Formula & Symmetry & Case & measured & Method & Remark & Result \\
\hline
tetragonal PdNiGe & P4/nmm & (001)-oriented surface, 12.4 Å thick & - & PBE & - & calculated bandgap energy 0.0 eV \\
trigonal BiAlS3 & P3m1 & - & - & HSEsol & - & calculated bandgap energy 2.2 eV \\
hexagonal TaMo3S8 & P-6m2 & - & - & r2SCAN & - & density of states within about 0.4 eV of the Fermi energy 0.180 states/eV per atom \\
trigonal ZrTi2N3 & P-3m1 & - & - & revPBE & - & density of states within about 0.4 eV of the Fermi energy 0.385 states/eV per atom \\
Ti4PtNi3Si4 & Pm & neutral Ni vacancy (site 1 of 3), 24-atom cell & - & r²SCAN+rVV10 & - & density of states within about 0.4 eV of the Fermi energy 0.534 states/eV per atom \\
orthorhombic Al2BN3 & Cmc2_1 & (100)-oriented surface, 8.9 Å thick & - & r²SCAN+D4 & - & conduction band minimum below the vacuum level 1.8 eV \\
diamond cubic elemental tin & - & (001)-oriented surface, 9.8 Å layer with hydrogen surface passivation & bulk Sn (α, Fd-3m): band gap = 0.0 eV (0 K) & PBEsol+D3 & - & calculated minimum direct band gap 0.616 eV \\
orthorhombic tantalum(V) oxide (Ta2O5) & Cmmm & - & Ta2O5 (Pmmm): volume = 12.73 Å³/atom (diffraction) & PBEsol & - & V/N 14 A^3/atom \\
tetragonal TaNiAl2 & I-4m2 & - & - & LDA & - & lattice parameter a 3.750 Å; cell length c 8.001 Å; theoretical density 8.666 g/cm3; ⟨dNN⟩ 2.652 Å; minimum distance between any two atoms 2.652 Å \\
o-hafnium dioxide & Pca2_1 & (100)-oriented surface, 5.2 Å thick & - & PBE & - & ionization potential 7.4 eV \\
hexagonal NbMoS2Se2 & P-6m2 & - & - & r²SCAN+rVV10 & doubtful & density of states within about 0.4 eV of the Fermi energy 0.408 states/eV per atom \\
PtPd2 & I4/mmm & (001) surface, 11.9 Å film & - & r2SCAN & - & density of states within about 0.2 eV of the Fermi energy 1.802 states/eV per atom \\
tetragonal Ti4CN & I-4m2 & (100)-oriented surface, 6.2 Å thick & - & PBEsol & - & ⟨dNN⟩ 2.033 Å; slab thickness between the outermost nuclei 4.392 Å; minimum distance between any two atoms 1.977 Å \\
Ta2NbSi6 & C222 & (001) surface, 6.6 Å film & - & r²SCAN+rVV10 & - & electron work function 4.3 eV \\
monoclinic Na3LiC2O6 & Cm & - & - & r2SCAN & doubtful: it includes the strain energy of another functional's geometry & enthalpy of formation -1.9 eV atom⁻¹ \\
trigonal SnSSe & P3m1 & 2D slab, 3 monolayers & - & LDA & doubtful & conduction band minimum below the vacuum level 5.5 eV \\